According to DD-RSH-CAM, LuGaO3 [Pm-3m, No. 221] has a calculated Eg of 5.58 eV. According to WC, YGe2 [I41/amd, No. 141] has a volume per atom of 21.2 Å³ per atom. At the TASK level, Ag3AsS4 [Pmn21, No. 31] (remark: doubtful) shows a directional harmonic mean hole mass ⟨1/mh*⟩⁻¹ of 1.005 m0. At the SevenNet-0 (machine-learned potential) level, Rh3Co4Pt [Pmm2, No. 25] shows an incompressibility of 216 GPa. At the r2SCAN+D3(BJ) level, HfTiVTe6 [P3m1, No. 156] ((0001) plane strained biaxially by +1.6%, remaining dimensions unchanged) shows a ⟨dNN⟩ of 2.799 Å, a shortest Te–X distance (X in the first shell) of 2.746 Å and a maximum first-shell bond length around tellurium of 2.864 Å. At the PBEsol level, TiTaRe4 [F-43m, No. 216] shows an E_form of -0.10 eV/atom. At the MACE-MPA-0 (machine-learned potential) level, Cd4ZnS3Te2 [Cm, No. 8] shows an E_form of -0.58 eV/atom. According to PBEsol, NbRuCoTi [F-43m, No. 216] (remark: not the ground state) has a volume per atom of 14.2 Å³ per atom. At the LDA level, Pd2Si [Fm-3m, No. 225] shows a volume per atom of 14.7 Å³ per atom. Experimentally, Pd2Si (P-62m) has a volume of 13.94 Å³/atom (diffraction). At the PBEsol level, Tl2YBiS4 [P2/m] (on the lattice of K2YBiS4) shows an incompressibility of 49 GPa. At the PBEsol level, NaGaO2 [P63/mmc, No. 194] (remark: without LO-TO splitting) shows a highest-frequency Γ mode without LO–TO splitting of 650 cm^-1. According to PBEsol, La3Pd4Ga4 [Immm, No. 71] has a minimum optical phonon frequency ω_min at the Γ point (imaginary modes negative) of 36.67 cm^-1.